DFT results

formula; symmetry; case; functional; remark; result; observed
hexagonal CaZnOS; P63mc, No. 186; -; PBEsol; -; "lattice constant a 3.731 Å; c-axis lattice parameter 11.27 Å; mass density 3.752 g/cc; mean NN distance 2.103 Å"; a = 3.757, c = 11.404 Å, density = 3.66 g/cm³ (hexagonal, calculated from lattice parameters)
Ce2Ir3PdSi4; P-4m2; at 10 GPa; r2SCAN; -; "spin polarisation of the electronic states near the Fermi level 29.07 %; maximum spin magnetic moment on a single atom 0.556 μ_B"; -
monoclinic SiMnSe4; C2/m, No. 12; ε_biax = -0.5% in the (100) plane; rVV10; -; net magnetic moment μ 0.5 Bohr magnetons per atom; -
MgSc3Pt2; P4/mmm; -; HSE12s; -; computed Eg 0.0 eV; -
orthorhombic lead magnesium mercury telluride Pb2MgHgTe4; Cmmm, No. 65; -; vdW-DF-C09; doubtful: it includes the strain energy of another functional's geometry; E_f -0.4 eV per atom; -
trigonal titanium cobalt iridium silicide TiCo2IrSi5; P3m1, No. 156; ε_biax = -1% in the (0001) plane; HSE06; -; DOS within ~0.2 eV of EF 0.351 states/eV per atom; -
orthorhombic copper oxide Cu2O; Imma, No. 74; -; PBEsol; -; E_f -0.3 eV per atom; Cu2O (cubic, Pn-3m): formation enthalpy = -168.6 kJ/mol
orthorhombic C2H4S2; Pna21, No. 33; -; r²SCAN+D3(BJ); -; electron band mass 2.36 m₀; -
monoclinic cobalt bismuth sulfide CoBiS3; C2/m, No. 12; -; LAK; doubtful: it includes the strain energy of another functional's geometry; E_f -0.3 eV per atom; -
MnFe5PtPd; Amm2; -; PBEsol; -; E_f 0.1 eV per atom; -
tetragonal Ti2Fe2Ir2SnAl; P-4m2, No. 115; under uniaxial strain of -1% in the [110] direction; r2SCAN; -; "lattice constant a 4.226 Å; c-axis lattice parameter 6.307 Å; mass density 10.88 g/cc; mean NN distance 2.613 Å; shortest Fe–neighbor distance in the first coordination shell 2.604 Å; longest Fe–X distance (X = first-shell neighbor) 3.290 Å"; -
orthorhombic titanium bismuth antimonide Ti2BiSb3; Fmm2, No. 42; ε_biax = +1% in the (001) plane; HSE06; -; DOS within ~0.2 eV of EF 0.185 states/eV per atom; -
monoclinic SnPb5SeTe5; Pm, No. 6; -; r2SCAN; -; computed Eg^dir 0.611 eV; -
monoclinic C16F8I2; P21/c, No. 14; P = 6 GPa; HSE06+D3(BJ); -; computed Eg^dir 2.640 eV; -
tetragonal tungsten germanide WGe2; I4/mmm, No. 139; (001) in-plane biaxial strain of +3.6%, no out-of-plane cell relaxation; r2SCAN; -; "DOS within ~0.2 eV of EF 0.206 states/eV per atom; mean magnitude of the group velocity on the Fermi surface 4.133 10⁵ m/s; total energy per atom referenced to zero strain 51.87 meV atom⁻¹; average of the two in-plane principal stresses (tension taken as positive) 13.99 GPa"; -
monoclinic B4N2PSb; Cm, No. 8; ε_biax = -3% in the (100) plane; HSE06; -; DOS within ~0.2 eV of EF 0.069 states/eV per atom; -
cubic Mn-Ni compound MnNi7; Im-3m, No. 229; -; r2SCAN; -; "DOS within ~0.2 eV of EF 1.023 states/eV per atom; spin polarisation of the electronic states near the Fermi level -71.17 %; maximum spin magnetic moment on a single atom 3.698 μ_B"; -
UFe2Ge2; I4/mmm; -; PBEsol; doubtful; average volume per atom 15 Å³/atom; -
Ca2Rh3Zn; R-3m; -; PET-MAD-S 1.6 (machine-learned potential); -; E_f -0.5 eV per atom; -
hexagonal TiMoS2Te2; P-6m2, No. 187; fixed HfMoS2Te2 cell; LDA; -; "DOS within ~0.2 eV of EF 0.664 states/eV per atom; spin polarisation of the electronic states near the Fermi level 13.78 %; maximum spin magnetic moment on a single atom 0.102 μ_B"; -
WNb3S7Te; Pm; +2.4% biaxial strain in the (001) plane, other dimensions held; vdW-DF-C09; -; DOS within ~0.4 eV of EF 0.609 states/eV per atom; -
orthorhombic cobalt nickel germanide CoNi5Ge3; Amm2, No. 38; -; r2SCAN; -; "DOS within ~0.2 eV of EF 0.413 states/eV per atom; spin polarisation of the electronic states near the Fermi level -14.60 %; maximum spin magnetic moment on a single atom 1.327 μ_B"; -
trigonal lithium hafnium chloride LiHf2Cl6; P-31m, No. 162; P = 2 GPa; WC+SOC; -; DOS within ~0.2 eV of EF 0.753 states/eV per atom; -
rhombohedral Fe-Co-Ni compound Fe2Co2Ni; R3m, No. 160; -; TPSS; -; "DOS within ~0.2 eV of EF 0.896 states/eV per atom; spin polarisation of the electronic states near the Fermi level -52.66 %; maximum spin magnetic moment on a single atom 2.476 μ_B"; -
orthorhombic scandium telluride Sc2Te3; Fddd, No. 70; ε_biax = +1.5% in the (100) plane; MACE-MPA-0 (machine-learned potential); -; "total energy per atom referenced to zero strain 2.864 meV atom⁻¹; average of the two in-plane principal stresses (tension taken as positive) 0.971 GPa"; -
C6H4BrNO; P21; at 2 GPa; rVV10; -; lowest zone-centre optic mode frequency (negative when imaginary) 55.36 cm^-1; -
monoclinic Ti8Si2C3N; Cm, No. 8; -; PBEsol; -; average volume per atom 12 Å³/atom; -
tetragonal Mg-Pr-Y compound Mg5PrY2; I4/mmm, No. 139; -; PET-OMat-S (machine-learned potential); -; E_f -0.1 eV per atom; -
tetragonal Co-Pt-Ni compound CoPt4Ni3; I4/mmm, No. 139; -; PBEsol+DMFT; -; "long-time d-shell moment in the paramagnet (maximum over sites) 1.394 μ_B; max. instantaneous d moment 1.842 μ_B; quasiparticle mass renormalization 2.042"; -
tetragonal barium zirconium oxide BaZrO3; I4/mcm, No. 140; +2.25% shear, axes [110] and [001]; HSE06; -; computed Eg 4.7 eV; unstrained BaZrO3 (perovskite, Pm-3m): band gap = 5.0 eV (powder, optical spectroscopy)
alpha-NO2; -; -; HSE06+D3(BJ); -; "computed Eg^dir 4.373 eV; median energy of optical excitations 7.223 eV"; -
C14 TiCr2; -; ε_biax = -1% in the (0001) plane; r2SCAN; -; "DOS within ~0.4 eV of EF 0.687 states/eV per atom; total energy per atom referenced to zero strain 2.799 meV atom⁻¹; average of the two in-plane principal stresses (tension taken as positive) -3.359 GPa"; -